According to TASK, ilmenite-type magnesium metagermanate (at a pressure of 2.5 GPa) has a theoretical smallest direct gap of 6.196 eV. In the lab, MgGeO3 (Pbca) at ambient pressure shows an optical gap of 5.68 eV (polycrystal, 295 K, diffuse reflectance).
According to MACE-MPA-0 (machine-learned potential), sodium lanthanum oxide (space group I4$_{1}$/amd, no. 141) has a volume of 16.6 Å³ per atom.
According to PET-MAD-S 1.6 (machine-learned potential), an atomically thin sheet of cadmium(II) chloride has a mean in-plane Young's modulus of the sheet of 27.40 N/m.
At the GGA-PBEsol level, SrCaSn$_{2}$O$_{6}$ (space group P4/mmm, no. 123) shows a lowest optical phonon at the zone centre (negative if imaginary) of -127.2 cm⁻¹.
According to GGA-PBE, KLaTi2O6 (space group P4/mmm) (-1.5% biaxial strain in the (100) plane) (remark: doubtful) has a hole mass (harmonic mean over directions) of 1.131 m_e.
According to PET-MAD-S 1.6 (machine-learned potential), Al$_{2}$Cu (space group P$\bar{3}$m1, no. 164) has a volume of 14.2 Å³ per atom. Measurements on Al2Cu (I4/mcm) find a volume of 14.96 Å³/atom (diffraction).
According to GGA-PBE, CuHgO$_{2}$ (space group P3m1, no. 156) has a density of states within about 0.2 eV of the Fermi level of 0.792 states/eV per atom and a mean Fermi velocity of 1.903 10⁵ m/s.
At the GGA-PBEsol level, PbLa$_{2}$ZrO$_{6}$ (space group I$\bar{4}$2m, no. 121) shows a density of 6.850 g/cm³, a mean distance to the nearest neighbour of 2.262 Å, a lattice constant a of 5.868 Å, a lattice constant c of 9.465 Å and a mean distance from the La site to its 6 nearest neighbours of 2.354 Å.
At the r²SCAN level, MgZn$_{2}$Te$_{3}$ (space group P3m1, no. 156) (+0.8% (11$\bar{2}$0) biaxial strain) shows a strain normal to the (11-20) plane of -0.666 %.
At the GGA-PBE level, Mg$_{7}$Pr$_{13}$Fe$_{4}$ (space group R3m, no. 160) shows an energy of formation of 0.03 eV per atom.
At the GW (G₀W₀@PBE) level, K$_{3}$HI$_{2}$ (space group P4/mmm, no. 123) shows a theoretical smallest direct gap of 5.819 eV.
At the PET-OMat-S (machine-learned potential) level, ScBi$_{2}$FeO$_{6}$ (space group R3, no. 146) (+2% (0001) biaxial strain) (remark: not the ground state) shows an energy relative to the unstrained cell of 8.965 meV/atom and a mean in-plane stress, positive in tension of 5.106 GPa.